Task: estimate the DFT (PBE) result for cubic Mg4 N4 Ti1 [P-43m] (on the lattice of Mg4ZrN4) (remark: doubtful).
Answer: lowest zone-centre optic mode frequency (negative when imaginary) -103.7 1/cm

Q: What does PET-MAD-S 1.6 (machine-learned potential) give for cubic In1 Pt1 Sn1 [F-43m]?
A: The lowest zone-centre optic mode frequency (negative when imaginary) is 129.3 1/cm.

Q: What does MACE-MPA-0 (machine-learned potential) give for monoclinic O4 Ru1 Ta1 [P2₁/c]?
A: The lowest zone-centre optic mode frequency (negative when imaginary) is -84.26 1/cm.

Task: estimate the SevenNet-l3i5 (machine-learned potential) result for SnSiO4 [I41md].
Answer: lowest zone-centre optic mode frequency (negative when imaginary) -181.8 1/cm

Q: What does MACE-MPA-0 (machine-learned potential) give for rhombohedral ordered LiTa₀.₅Nb₀.₅O₃ [R-3] (-1.5% biaxial strain in the (0001) plane)?
A: The lowest zone-centre optic mode frequency (negative when imaginary) is -112.6 1/cm.

Q: What does PW91 give for trigonal LaYO₃ (lanthanum yttriate) [P3m1]?
A: The lowest zone-centre optic mode frequency (negative when imaginary) is 118.3 1/cm.

Task: estimate the PBE+D3(BJ) result for CdZnO2 [P3m1].
Answer: lowest zone-centre optic mode frequency (negative when imaginary) 60.18 1/cm

Q: What does DFT (PBEsol) give for rhombohedral Cs1 La1 S2 [R-3m]?
A: The lowest zone-centre optic mode frequency (negative when imaginary) is 55.33 1/cm.

Q: What does PET-OMAD-S (machine-learned potential) give for tetragonal ordered Ga₂P₀.₅Sb₀.₅Bi [I-42m]?
A: The lowest zone-centre optic mode frequency (negative when imaginary) is 47.54 1/cm.

Q: What does DFT (PBEsol) give for 15R-carborundum [R3m]?
A: The lowest zone-centre optic mode frequency (negative when imaginary) is 161.4 1/cm, the ε∞ (isotropic average) is 7.199, the orientationally averaged refractive index in the long-wavelength limit is 2.683 and the refractive index difference ne − no is 0.051.
As measured, it has an electronic permittivity of 6.52 (15R, in the basal plane, 300 K) and a refractive index of 2.69 (15R, at 589.5 nm, along c, 300 K). As measured, SiC (15-layer polytype, R3m) has a size of the birefringence of 0.0474 (doped, at 584 nm, interference fringes in a prism).

Q: What does DFT (PBEsol) give for Na2AlBC2 [P-6m2]?
A: The lowest zone-centre optic mode frequency (negative when imaginary) is 112.9 1/cm.

Q: What does CHGNet 0.3.0 (machine-learned potential) give for tetragonal Ni1 W1 [P4/mmm] (-1.6% biaxial strain in the (001) plane)?
A: The lowest zone-centre optic mode frequency (negative when imaginary) is 109.0 1/cm.

Q: What does PET-OMat-S (machine-learned potential) give for orthorhombic Hf2 Mo1 O8 Zr1 [Amm2]?
A: The lowest zone-centre optic mode frequency (negative when imaginary) is 88.60 1/cm.

Q: What does PET-MAD-S 1.6 (machine-learned potential) give for monoclinic ordered Hf₀.₅Ti₀.₅Te₂ [Pc]?
A: The lowest zone-centre optic mode frequency (negative when imaginary) is 49.13 1/cm.

Task: estimate the MACE-MPA-0 (machine-learned potential) result for Li3Bi [P63/mmc].
Answer: lowest zone-centre optic mode frequency (negative when imaginary) 40.03 1/cm

Task: estimate the DFT (PBEsol) result for orthorhombic Ge3 Hf3 N8 [Imm2].
Answer: lowest zone-centre optic mode frequency (negative when imaginary) 73.80 1/cm

Q: What does PET-OMAD-S (machine-learned potential) give for orthorhombic ordered Sb₀.₅PAs₀.₅Ga [Imm2]?
A: The lowest zone-centre optic mode frequency (negative when imaginary) is 60.98 1/cm.

Task: estimate the DFT (PBEsol) result for AgCuSe [Cmcm] (+5.4% shear strain between [001] and [100]).
Answer: lowest zone-centre optic mode frequency (negative when imaginary) 20.18 1/cm

Q: What does DFT (LDA) give for akimotoite (magnesium metasilicate)?
A: The lowest zone-centre optic mode frequency (negative when imaginary) is 295.8 1/cm, the ε∞ (isotropic average) is 3.125, the orientationally averaged refractive index in the long-wavelength limit is 1.768 and the refractive index difference ne − no is -0.035.
Experiment gives MgSiO3 (Pbca) an electronic permittivity of 2.69 (along b, 60 K, polarised infrared reflectance). Experiment gives MgSiO3 (enstatite (orthorhombic)) a refractive index of 1.65 (at 589 nm, single value). Experiment gives MgSiO3 (enstatite, Pbca) a size of the birefringence of 0.01 (at 589 nm).

Task: estimate the DFT (PBEsol) result for GeSi7 [P-43m] (-2.25% biaxial strain in the (001) plane, other dimensions held).
Answer: lowest zone-centre optic mode frequency (negative when imaginary) 93.40 1/cm

Q: What does CHGNet 0.3.0 (machine-learned potential) give for a sheet of WTe2 (-1.6% uniaxial strain in its plane, at right angles to a shortest lattice vector)?
A: The lowest zone-centre optic mode frequency (negative when imaginary) is 85.07 1/cm.

Task: estimate the DFT (PBE) result for tetragonal ordered Rb₁.₅K₁.₅AgO [P-4m2].
Answer: lowest zone-centre optic mode frequency (negative when imaginary) 34.35 1/cm

Q: What does DFT (LDA) give for HfSnS2Se2 [P2/m] (+3% biaxial strain in the (100) plane)?
A: The lowest zone-centre optic mode frequency (negative when imaginary) is 44.00 1/cm.

Task: estimate the PET-OMat-S (machine-learned potential) result for Si3GeGa2 [F222].
Answer: lowest zone-centre optic mode frequency (negative when imaginary) -45.70 1/cm

Task: estimate the DFT (PBE) result for rhombohedral ordered AlP₀.₄As₀.₆ [R3m] (+1% biaxial strain in the (0001) plane, other dimensions held).
Answer: lowest zone-centre optic mode frequency (negative when imaginary) 55.20 1/cm, ε∞ (isotropic average) 9.033 and orientationally averaged refractive index in the long-wavelength limit 3.006

Task: estimate the DFT (PBE) result for h-scandium(III) nitride [P6₃/mmc].
Answer: lowest zone-centre optic mode frequency (negative when imaginary) 225.4 1/cm

Q: What does SevenNet-0 (machine-learned potential) give for trigonal Al1 As1 In2 P2 [P3m1]?
A: The lowest zone-centre optic mode frequency (negative when imaginary) is 52.84 1/cm.

Q: What does CHGNet 0.3.0+D3(BJ) (machine-learned potential) give for trigonal ordered In₀.₅Ga₀.₅P [P3m1] (+4.5% shear strain between [11-20] and [1-100])?
A: The lowest zone-centre optic mode frequency (negative when imaginary) is 19.91 1/cm.

Q: What does PET-OMAD-S (machine-learned potential) give for orthorhombic ordered W₀.₅Mo₀.₅ [Cmmm]?
A: The lowest zone-centre optic mode frequency (negative when imaginary) is 151.8 1/cm.

Task: estimate the DFT (PBE) result for CuPt-ordered In₀.₅Ga₀.₅Sb.
Answer: lowest zone-centre optic mode frequency (negative when imaginary) 35.95 1/cm

Q: What does SevenNet-l3i5 (machine-learned potential) give for cubic Ba1 Nb1 O6 Sr1 Ti1 [F-43m]?
A: The lowest zone-centre optic mode frequency (negative when imaginary) is 77.88 1/cm.

Task: estimate the DFT (PBEsol) result for cubic Al1 B3 P4 [P-43m] (+1.5% uniaxial strain along [111]).
Answer: lowest zone-centre optic mode frequency (negative when imaginary) 208.0 1/cm